Calculated properties

| compound | space group | method | remark | formation energy [eV/atom] | lab value |
|---|---|---|---|---|---|
| Zr2GeSiO8 | No. 115 | DFT-PBEsol | - | -2.77 | - |
| Ba8Bi4OH2 | No. 139 | BLYP | doubtful: it includes the strain energy of another functional's geometry | -1.09 | - |
| Y2AlCoO6 | No. 187 | DFT-PBE | not the ground state; doubtful: it includes the strain energy of another functional's geometry | -2.71 | - |
| NaAgNb2O6 | No. 146 | DFT-PBE | doubtful: it includes the strain energy of another functional's geometry | -2.08 | - |
| TiZr2Zn | No. 166 | SevenNet-l3i5 (machine-learned potential) | - | -0.08 | - |
| Cu3Al4 | No. 12 | DFT (LDA) | doubtful: it includes the strain energy of another functional's geometry | -0.11 | - |
| elpasolite Cs2LiLaBr6 | - | RPBE | - | -2.06 | - |
| LiCuTa2O6 | No. 146 | DFT-PBE | - | -2.37 | - |
| K2Na2Mn3O6 | No. 2 | PBE+U | - | -1.79 | - |
| IrCo2Al | No. 123 | DFT (LDA) | doubtful: it includes the strain energy of another functional's geometry | -0.20 | - |
| GaN | - | DFT-PBEsol | - | -0.63 | formation enthalpy -130 kJ/mol (a quantity whose measured values have been debated) |
| ordered Sn0.5Si0.5C | No. 156 | DFT-PBE | doubtful: it includes the strain energy of another functional's geometry | 0.42 | - |
| YSc2AlN4 | P1 | DFT-PBE | doubtful: it includes the strain energy of another functional's geometry | -1.54 | - |
| MgZnSeTe | R3m | PET-OMat-S (machine-learned potential) | - | -0.84 | - |
| MnSe2 | Pa-3 | DFT (LDA) | doubtful: it includes the strain energy of another functional's geometry | -0.35 | - |
| HfSi5N8 | Pm | rev-vdW-DF2 | doubtful: it includes the strain energy of another functional's geometry | -1.21 | - |